DFT results

- 2H-gallium monophosphide, +3% (112̄0) biaxial strain, out-of-plane dimension fixed: B3LYP theoretical VBM–CBM gap 2.33 eV; vs measured: GaP (wurtzite, P63mc): band gap 2.13 eV (nanostructure, 4 K)
- ordered Sn₀.₂₅Si₀.₇₅ (P6̄m2): DFT-r2SCAN minimum optical phonon frequency ω_min at the Γ point (imaginary modes negative) 52.43 cm⁻¹
- LiAsF6 (Fm-3m), on the lattice of LiPF6: DFT-PBEsol theoretical VBM–CBM gap 5.47 eV
- O5 Sb1 V1 (P4/nmm): PBEsol+U+D3(BJ)-ATM (remark: doubtful: it relaxed to a cell whose proportions differ from the given one's by over 8%) c13 48.00 GPa, c33 44.47 GPa, c44 38.40 GPa, isotropic Poisson ratio (VRH) 0.279
- NiSe2 (P-3m1), -2.4% biaxial strain in the (0001) plane: DFT (LDA) DOS within ~0.2 eV of EF 0.544 states/eV per atom, Fermi velocity averaged over the Fermi surface 4.941 10⁵ m/s
- I1 In1 O6 Ra1 (P312): DFT-HSE06 theoretical VBM–CBM gap 3.92 eV
- Hf1 N3 Nb1 Ti1 (I4mm), at a pressure of 4.5 GPa: OFR2 DOS within ~0.2 eV of EF 0.335 states/eV per atom
- Al1 Bi1 O6 Zn2 (R3): DFT-r2SCAN effective mass of electrons 0.27 m_0
- Al4 As3 Ga1 N2 (R3m): DFT-r2SCAN DOS within ~0.2 eV of EF 0.039 states/eV per atom
- Ir1 Nb2 Pt5 (I4/mmm), [100] axis strained uniaxially by -3%: DFT-HSE06 theoretical VBM–CBM gap 0.00 eV
- cubic barium zirconium oxide, +2% strain along [001], no Poisson relaxation: DFT-PBEsol static εr 137.2; vs measured: unstrained BaZrO3 (cubic perovskite, Pm-3m): static permittivity 40 (ceramic, 10 K, dielectric spectroscopy)
- caesium hexafluoronickelate(IV) (Fm3̄m): DFT-r2SCAN theoretical min. direct gap 2.515 eV
- ordered ZnS₀.₅Se₀.₅ (P4̄m2), at a pressure of 4.5 GPa: DFT-PBEsol theoretical min. direct gap 1.787 eV
- Al3 As2 P1 (Imm2), at a pressure of 8 GPa: GFN1-xTB (tight binding) volume per atom 19.6 Å³ per atom
- Ba3 O9 Sc4 (R3̄): DFT-r2SCAN minimum optical phonon frequency ω_min at the Γ point (imaginary modes negative) 60.95 cm⁻¹, mean high-frequency relative permittivity 4.325, polarization-averaged long-wavelength refractive index 2.080, birefringence Δn (ne − no) 0.056
- moncheite (platinum ditelluride), [112̄0] axis strained uniaxially by +1%: DFT-PBEsol volume per atom 24.3 Å³ per atom; vs measured: unstrained PtTe2 (P-3m1): volume 24.43 Å³/atom (diffraction)
- CsRbNaAlH6 (F-43m), +0.5% biaxial strain in the (001) plane: DFT-PBEsol (remark: without LO-TO splitting) top zone-centre optical mode 1438 cm⁻¹
- A15 Nb₃Te: DFT (LDA) volume per atom 17.6 Å³ per atom
- AgCuIn2Te4 (I-42m), +2% biaxial strain in the (001) plane: PET-OMat-S (machine-learned potential) volume per atom 33.5 Å³ per atom
- Hg1 S3 Te1 Zn3 (Pmm2): DFT-HSE06 theoretical min. direct gap 1.140 eV
- As1 F4 (P1): GW (G0W0 from r²SCAN) theoretical min. direct gap 9.008 eV
- Al2 Pt1 Ru1 (P4/mmm): HSEsol DOS within ~0.2 eV of EF 0.113 states/eV per atom
- Ca2 Rh2 Zn1 (Immm): DFT-HSE06 volume per atom 20.2 Å³ per atom
- In2 Mg2 O5 (R3m), +3% strain along [0001], no Poisson relaxation: DD-r²SCANH theoretical min. direct gap 4.275 eV